Simulation summary

Within r2SCAN meta-GGA, tetragonal Zn₂PdO₃ (P4̄m2) is found to have a modulus of elasticity in shear of 36 GPa and an E of 100 GPa.
trigonal HgIn₂Te₃Se (P3m1) was studied in r²SCAN+rVV10, where its formation energy per atom equals -0.34 eV/atom.
hexagonal Ni₃ZnInGa (P6̄m2) was studied in r2SCAN meta-GGA, where its room-temperature resistivity equals 9.9 micro-ohm cm.
Within a learned potential, on a structure that the potential relaxed and DFT didn't, orthorhombic WMoN₂ (Pmmm) is found to have a volume of the MLFF-optimized structure without DFT optimization of 11.38 Å^3/atom, an E_f (MLIP energy and geometry, not DFT-relaxed) of -0.325 eV/atom and an energy relative to competing phases from a machine-learning potential, on a geometry optimized with the potential but not with DFT of 67 meV per atom.
trigonal InSn₄Sb₇ (P3̄m1) was studied in r²SCAN+rVV10, where its formation energy per atom equals -0.01 eV/atom.
Within r2SCAN meta-GGA, hexagonal Co₃SnGe₂ (P6/mmm) is found to have a mass per unit volume of 8.53 g/cm^3, an E_hull (compound itself excluded from the hull) of 7 meV per atom, a crystal binding energy relative to isolated atoms of 4.26 eV/atom and a N(EF) of 0.32 per eV per atom.
Within HSE06 hybrid DFT, AgSe (Pa-3) is found to have a calculated band gap of 1.87 eV.
BaBO3 (Pnma) was studied in r2SCAN meta-GGA, where its mean atomic volume equals 15.8 Å^3/atom.
Zn2Pt3O8 (C2/m) was studied in r2SCAN meta-GGA, where its modulus of elasticity in shear equals 52 GPa and its E equals 141 GPa.
Within r2SCAN meta-GGA, rhombohedral LiCu₃Tc₆Te₃S₈ (R3̄c) is found to have a net magnetization of 0.00 μB/atom.
monoclinic KTlRe₂O₈ (P2₁) was studied in r2SCAN meta-GGA, where its ε∞ equals 2.89, its frequency of the lowest-lying optic mode at the zone centre equals 21 cm^-1 and its ω_max(Γ) with LO–TO splitting equals 1000 cm^-1.
Within r2SCAN meta-GGA, rhombohedral barium tellurite (BaTeO₃) (R3c) is found to have a net magnetization of 0.00 μB/atom.
Within r²SCAN+rVV10, sulvanite (Cu₃VS₄) (temperature: 300) is found to have a r2SCAN-BTE phonon thermal conductivity at 300 K, maximised over all directions of 10.75 W/(m K), an isotopically pure average lattice thermal conductivity at 300 K (r2SCAN, BTE) of 10.86 W/(m K), a proportion of heat-carrying phonon scattering due to four-phonon interactions in an r2SCAN BTE calculation at 300 K of 14.0 %, a thermal-conductivity-weighted median phonon mean free path at 300 K from r2SCAN BTE calculations of 172.6 nm, a BTE-calculated LTC along the a axis at 300 K using r2SCAN of 10.75 W/(m K) and a BTE-calculated b-direction phonon thermal conductivity κph at 300 K in r2SCAN of 10.75 W/(m K).
Within r2SCAN meta-GGA, tetragonal ZnSc₈Ti₉N₁₈ (P4/mmm) is found to have a mean atomic volume of 10.3 Å^3/atom.
W2MoO7F2 (C2) was studied in r2SCAN meta-GGA, where its width of the transparency window above the lowest plasmon equals 1.17 eV, its bandwidth of hyperbolic dispersion equals 0.00 eV, its CIELAB chroma equals 55, its lightness L* equals 47, its colour coordinate a* equals 43 and its CIELAB yellow-blue coordinate b* equals 34.
Within HSE06 hybrid DFT, orthorhombic molybdenum(VI) oxide (MoO₃) (Pbcn) (remark: without LO-TO splitting) is found to have a highest phonon wavenumber at q = 0 (without LO–TO splitting) of 1080 cm^-1. In the lab, MoO3 (orthorhombic alpha, Pnma) shows a highest zone-centre phonon of 996 cm⁻¹ (300 K, micro-Raman).
Within r2SCAN meta-GGA, the (101̄4) facet of rhombohedral Sc₃H₂S₂ (R3̄m) is found to have an E_surf of 1.20 J/m^2.
Within G0W0 with spin-orbit coupling, monoclinic Cs₃Bi₂V₃O₁₂ (Cc) is found to have a calculated band gap of 4.78 eV.
Ba4HgSi (P21/m) was studied in GGA-PBEsol, where its net magnetization equals 0.00 μB/atom.
trigonal Ta₂V₄O₉ (P3c1) was studied in r²SCANh, where its mean atomic volume equals 11.0 Å^3/atom.
Within r2SCAN meta-GGA, KYMg2S4 (P-3m1) is found to have a net magnetization of 0.00 μB/atom.
The (1 0 1̄) facet of monoclinic Ga₈Ge₂O₁₅ (C2/m) was studied in r2SCAN meta-GGA, where its IP equals 5.88 eV.
Within r2SCAN meta-GGA, orthorhombic CsRbHfWO₃(BO₃)₂ (Pna2₁) is found to have a modulus of elasticity in shear of 67 GPa and an E of 174 GPa.
Within HSE06 with spin-orbit coupling where it matters, at 300 K, orthorhombic Cd₂GaF₇ (Pnma) (carriers: electrons) is found to have a HSE06 electron DOS mass of 0.45 m_0.
tetragonal TcAlGe (I4mm) was studied in HSE06 hybrid DFT, where its calculated band gap equals 0.99 eV.
Within r2SCAN meta-GGA, monoclinic Ti₅O₄N₃ (C2/m) is found to have a mean atomic volume of 10.4 Å^3/atom.
monoclinic yttrium molybdate (Y₂Mo₃O₁₂) (C2/c) (temperature: 300) was studied in r2SCAN meta-GGA, where its lattice thermal conductivity along the c axis at 300 K (BTE, r2SCAN) equals 1.37 W/(m K).
Within HSE06 hybrid DFT, Cd2ZnS3 (Imm2) is found to have a calculated min. direct gap of 2.37 eV.
orthorhombic Sc₂NiCuSnSb (Pmm2) (temperature: 300) was studied in Boltzmann equation in PET-MAD, on a structure that the potential relaxed and DFT didn't, where its orientationally averaged κph at T = 300 K from the BTE with MLIP force constants equals 7.67 W/(m K), its BTE-calculated κ_latt in the direction of easiest heat flow at 300 K (ML interatomic potential) equals 8.07 W/(m K), its lattice contribution to the thermal conductivity at 300 K, minimized over direction (Boltzmann equation, ML interatomic potential) equals 7.33 W/(m K), its ratio of κL along the most conductive direction to that along the least conductive at 300 K (Boltzmann transport, ML interatomic potential) equals 1.10, its direction-averaged LTC in the isotopically pure limit at 300 K (MLP-based phonon BTE) equals 7.85 W/(m K) and its mean relative phonon linewidth at 300 K (BTE, machine-learning potential) equals 0.82 %.
trigonal CsTiWO₄(AsO₄) (P3) (temperature: 300) was studied in HSE06 hybrid DFT, where its κL along c at 300 K (HSE06, phonon BTE) equals 0.41 W/(m K).
Within r²SCAN+rVV10, the (0 1 1) facet of monoclinic CsCdTe₂ (P2₁/c) (remark: perhaps lowered by a distortion) is found to have an E_surf of 0.19 J/m^2.
rhombohedral Li₄ZnP₂ (R3m) was studied in r²SCAN+rVV10, where its percentage of the positive CTE contribution offset by negative-Grüneisen modes at 300 K (r2SCAN) equals 0.00 % and its Young's modulus times the square of the dispersion-corrected r2SCAN mean linear thermal expansion coefficient at 300 K equals 74.8 J/(m³ K²).